{"compound": "Be₂Cu₄SnGeS₈", "space_group": "C2", "method": "DFT (r2SCAN)", "volume [Å³/atom]": 17.8}
{"compound": "Mg₅ZnS₅Se", "space_group": "R3", "method": "DFT (PBEsol)", "volume [Å³/atom]": 22.5}
{"compound": "Pb5STe3Se", "space_group": "Imm2", "method": "hybrid DFT (HSE06)", "volume [Å³/atom]": 31.9}
{"compound": "YCu4AlGa", "space_group": "I-4m2", "method": "DFT (PBEsol)", "volume [Å³/atom]": 14.5}
{"compound": "TiZrSeTe₃", "space_group": "P1", "method": "r2SCAN+D3(BJ)", "volume [Å³/atom]": 27.7}
{"compound": "YNi₂Al₂", "space_group": "I4/mmm", "method": "r2SCAN+rVV10", "volume [Å³/atom]": 16.0}
{"compound": "Mg₄CuZn", "space_group": "I422", "method": "DFT (r2SCAN)", "volume [Å³/atom]": 18.5}
{"compound": "YAgTe₂", "space_group": "P-42₁m", "method": "PET-OMat-S (machine-learned potential)", "volume [Å³/atom]": 29.9}
{"compound": "ZrPtPd₂", "space_group": "Cmcm", "method": "EAM (force field)", "volume [Å³/atom]": 17.3}
{"compound": "WAs", "space_group": "I4₁md", "method": "DFT (r2SCAN)", "volume [Å³/atom]": 16.3}
{"compound": "Ca₂FeO₃Br", "space_group": "P4/nmm", "method": "rVV10", "remark": "not the ground state", "volume [Å³/atom]": 15.7}
{"compound": "Mo₂Ru₅", "space_group": "R-3m", "method": "DFT (r2SCAN)", "volume [Å³/atom]": 14.2}
{"compound": "Co2NiPt7Cu6", "space_group": "P1", "method": "DFT (r2SCAN)", "volume [Å³/atom]": 13.2}
{"compound": "BiAsSe₂Te", "space_group": "C2/m", "method": "rev-vdW-DF2", "volume [Å³/atom]": 27.5}
{"compound": "ZrZn2Al5", "space_group": "P-1", "method": "hybrid DFT (HSE06)", "volume [Å³/atom]": 17.1}
{"compound": "La₂PTe", "space_group": "Pmmn", "method": "hybrid DFT (HSE06)", "volume [Å³/atom]": 30.6}
{"compound": "Hg₂NI", "space_group": "P6₃/mmc", "method": "DFT (r2SCAN)", "volume [Å³/atom]": 28.6}
{"compound": "PtCo₃Ge₄", "space_group": "Pm", "method": "PET-OMat-S (machine-learned potential)", "volume [Å³/atom]": 14.2}
{"compound": "Mn₈CoNi₃Al₄", "space_group": "P-43m", "method": "DFT (PBEsol)", "remark": "doubtful", "volume [Å³/atom]": 11.5}
{"compound": "Y₂CI₂", "space_group": "P-3m1", "method": "r2SCAN+D3(BJ)", "volume [Å³/atom]": 27.0}
{"compound": "L12 TiRh₃", "method": "r2SCAN+SOC", "volume [Å³/atom]": 14.0, "measured": "volume 13.96 Å³/atom (diffraction)"}
{"compound": "eta-Mn₃N₂", "method": "DFT (r2SCAN)", "remark": "not the ground state", "volume [Å³/atom]": 10.4}
{"compound": "Pd₃Au₃Cu₂", "space_group": "Immm", "method": "EAM (force field)", "volume [Å³/atom]": 14.9}
{"compound": "Mg₂GeO₄", "space_group": "Pbam", "method": "MS-PBEl", "volume [Å³/atom]": 9.9, "measured": "Mg2GeO4 (Fd-3m): volume 10.01 Å³/atom (diffraction)"}
{"compound": "BaSrSnO₄", "space_group": "Cmcm", "method": "DFT (r2SCAN)", "volume [Å³/atom]": 15.7}
{"compound": "Ir₂Rh₃Pt₂", "space_group": "C2/m", "method": "BEEF-vdW", "volume [Å³/atom]": 14.8}
{"compound": "NiRhAgCu₃", "space_group": "I4/mmm", "method": "SevenNet-0 (machine-learned potential)", "volume [Å³/atom]": 13.2}
{"compound": "SnGe2Si5", "space_group": "I-42m", "method": "SevenNet-0 (machine-learned potential)", "volume [Å³/atom]": 22.6}
{"compound": "Zn₂Sn₂P₂BiSb", "space_group": "P1", "method": "rMS-RPBEl", "volume [Å³/atom]": 27.8}
{"compound": "Mg₄In₃", "space_group": "Immm", "method": "MACE-MPA-0 (machine-learned potential)", "volume [Å³/atom]": 23.5}
{"compound": "AgCu₂Al₄", "space_group": "R-3m", "method": "EAM (force field)", "volume [Å³/atom]": 15.5}
{"compound": "LiCrSe₂", "space_group": "R-3m", "method": "DFT (r2SCAN)", "volume [Å³/atom]": 18.6}